DFT results

At the DFT-HSE06 level, the neutral Hf vacancy (VHf) (site 1 of 2) in Hf4AuZnC2 (space group P-6m2) (32-atom cell) shows an electronic DOS in a window of about ±0.4 eV centered on the Fermi energy of 0.459 states/eV per atom.

According to MACE-MPA-0 (machine-learned potential), the (100) surface of YBiSe (space group P4/nmm) (6.3 Å film) has a surface energy σ of 0.6 J m⁻².

According to DFT-r2SCAN, a Pb-on-vanadium substitution (Pb_V) in V3Ni (space group Pm-3n) (1 in 24) has an electronic DOS in a window of about ±0.4 eV centered on the Fermi energy of 1.169 states/eV per atom.

At the SCAN+rVV10 level, a Ti-on-Hf substitution (TiHf) (site 1 of 3) in Hf5C4N (space group C2/m) (1 in 15) shows an electronic DOS in a window of about ±0.4 eV centered on the Fermi energy of 0.152 states/eV per atom.

At the DFT-r2SCAN level, an In-on-Ga substitution (InGa) in Sr3Ga2P4 (space group C2/c) (1 in 8) shows an a of 13.24 Å, a lattice constant b of 10.27 Å, a unit-cell edge length c of 6.690 Å, an average bond length at the dopant site (4 nearest neighbors) of 2.558 Å and a relative change in mean atomic volume of 1.214 %.

At the DFT-r2SCAN level, the (110) face of LaScAl2 (space group P4/mmm) (5.0 Å film) shows a mean nearest-neighbour distance of 3.011 Å, a geometric slab thickness excluding atomic radii of 3.228 Å and a shortest interatomic distance of 2.908 Å.

According to PBEsol+D3(BJ), the (001) face of SrH4N2 (space group I41/amd) (8.2 Å film) (remark: doubtful: it includes the strain energy of another functional's geometry) has a surface energy σ of 0.6 J m⁻².

According to DFT (LDA), a Cl-on-Se substitution (ClSe) in ordered Al2CS0.5Se0.5 (space group I-4) (1 in 8) (remark: doubtful: it includes the strain energy of another functional's geometry) has an energy of substitution of 0.3 eV.

According to HLE17, the (001) surface of PdAgF4 (space group P21/c) (11.2 Å film) has an electron affinity (EA) of 8.8 eV.

According to TM, RuNi4Al5 (space group C2/m) has an electronic DOS in a window of about ±0.2 eV centered on the Fermi energy of 0.494 states/eV per atom.

According to DFT (LDA), the neutral Cd vacancy (VCd) in cubic caesium cadmium chloride (space group Pm-3m) (40-atom cell) (remark: doubtful) has a total spin magnetic moment of the cell of 0.010 μ_B.

At the r2SCAN+D3(BJ) level, a Nb-on-Ga substitution (NbGa) in β-gallium(II) selenide (1 in 16) shows a computed maximum bandgap in the neighbourhood of the Fermi energy of 0.762 eV and a computed occupied-unoccupied gap of 0.762 eV. In experiments on undoped GaSe (P63/mmc), the band gap is 2.0 eV.